At the TASK level, In2Ga2Al3Sb7 in R3m, No. 160 shows an electron band mass of 0.07 m0. At the DFT-PBEsol level, MnFe3 in Pmma, No. 51 shows a net spin moment of 1.8 μ_B/atom. At the DFT-r2SCAN level, V2GeO6 in C2/m (spins alternating (010) planes) shows a density of states within about 0.4 eV of the Fermi energy of 0.349 states/eV per atom, a largest atomic spin magnetic moment of 0.998 μB and an energy relative to the ferromagnetically initialized configuration of 12.52 meV per V atom. According to optB88-vdW, Ti2WAl2 in C2/m, No. 12 (remark: doubtful: it includes the strain energy of another functional's geometry) has a formation energy of -0.3 eV atom⁻¹. According to r²SCAN+D3(BJ), C24H20ClNO2Te2 in P-1, No. 2 (remark: doubtful) has a direction-averaged hole mass mh (harmonic mean) of 4.875 m0. According to HSE12s, Mg8Pt4Pd2ZnCu in P2/m, No. 10 has a calculated band gap of 0.0 eV. At the DFT-HSE06 level, Nb3W5 in Im-3m, No. 229 (biaxially strained by -1.2% in the (001) plane) shows a density of states within about 0.2 eV of the Fermi energy of 0.413 states/eV per atom, a strain energy per atom of 6.424 meV atom⁻¹ and a mean biaxial stress (tension positive) of -5.324 GPa. At the RPA@r²SCAN level, PtCu in Pm-3m, No. 221 shows an energy relative to the Pmmn phase of 15.63 meV atom⁻¹. According to DFT-r2SCAN, Ca4HgPb2 in R-3m, No. 166 has an elastic stiffness constant C44 of 24.78 GPa, a Poisson's ratio νH in the Hill approximation of 0.212, a polycrystalline longitudinal sound velocity of 3.422 km/s, a S-wave velocity of the polycrystalline material of 2.068 km/s and a θD^el of 214.2 K. According to rVV10, C6H8Al2O4 in P-1, No. 2 (uniaxial strain ε = +2% along [001]) has a largest H–ligand distance in the first coordination shell of 1.097 angstrom and a mean strain normal to the load axis of -0.684 %. According to rSCAN, SiGe4C3 in I-42m, No. 121 has a V/N of 14 A^3/atom. At the MACE-MPA-0 (machine-learned potential) level, InSc2Ni in P4/mmm, No. 123 shows a G_Hill of 39.79 GPa, an E_VRH of 102.3 GPa, an elastic stiffness constant C11 of 130.0 GPa, an elastic stiffness constant C12 of 44.15 GPa, an elastic stiffness constant C13 of 65.37 GPa and an elastic stiffness constant C33 of 108.5 GPa. According to DFT-r2SCAN, RbLiMoO4 in P31c (-0.5% biaxial strain in the (0001) plane) (remark: doubtful) has a direction-averaged hole mass mh (harmonic mean) of 3.696 m0. At the PBEsol+DMFT level, BaTiRuO6 in P-31m, No. 162 (at a pressure of 3 GPa) shows a max. long-lived d moment (PM state) of 0.398 μB, a maximum short-time (τ = 0) d-shell moment of 1.718 μB and a mass enhancement m*/m of 1.082. At the DFT (LDA) level, TiNiGe in P-62m, No. 189 (biaxially strained by -1.6% in the (10-10) plane) shows a density of states within about 0.2 eV of the Fermi energy of 0.644 states/eV per atom. At the SCAN level, Al4B3P3As4 in R3m, No. 160 shows an electron band mass of 0.32 m0. According to MACE-MPA-0 (machine-learned potential), Y2CoIr2Au in C2/m, No. 12 has a frequency of the lowest Γ-point optical mode (negative values denote imaginary frequencies) of 54.78 cm-1. According to DFT-PBEsol, La2Ti2O5Se2 in I4/mmm has a threshold energy for strong absorption (10 per micrometer) of 2.172 eV, a reflectivity at 589 nm of 29.27 %, an optical constant n at 589 nm of 3.303, an absorption index k at 589 nm of 0.405, an optical constant n at 193 nm of 1.876 and an absorption index k at 193 nm of 1.569. At the DFT-PBEsol level, PdNi2B in Cmcm, No. 63 (biaxially strained by -1% in the (001) plane) shows a reflectivity at 589 nm of 63.48 %, an optical constant n at 589 nm of 2.198, an absorption index k at 589 nm of 3.721, an optical constant n at 193 nm of 1.548 and an absorption index k at 193 nm of 1.784. According to DFT-r2SCAN, kyanite (Al2SiO5) in P-1 (+2% biaxial strain in the (001) plane) (remark: doubtful: a label or description may not fit the structure that was computed) has a direction-averaged hole mass mh (harmonic mean) of 2.752 m0, a strain energy per atom of 8.203 meV atom⁻¹ and a mean biaxial stress (tension positive) of 7.286 GPa. At the DFT-PBEsol level, antifluorite potassium hexachlorostannate (biaxially strained by -2% in the (001) plane) shows a V/N of 27 A^3/atom. Measurements on unstrained K2SnCl6 (Fm-3m) find a volume of 27.45 Å³/atom (diffraction). According to DFT-PBEsol, La3S4 in Cmmm has a density of states within about 0.2 eV of the Fermi energy of 0.307 states/eV per atom, a G_Hill of 30.00 GPa, an E_VRH of 76.52 GPa, a Poisson's ratio νH in the Hill approximation of 0.275, a polycrystalline longitudinal sound velocity of 4.584 km/s and a S-wave velocity of the polycrystalline material of 2.553 km/s. According to DFT-r2SCAN, ordered Cs0.5K0.5IO3 in Pm, No. 6 (biaxially strained by -0.75% in the (001) plane) has a V/N of 19 A^3/atom. At the TASK level, C2Cl3N in Cmc21, No. 36 (at a pressure of 3 GPa) shows a calculated band gap of 5.3 eV.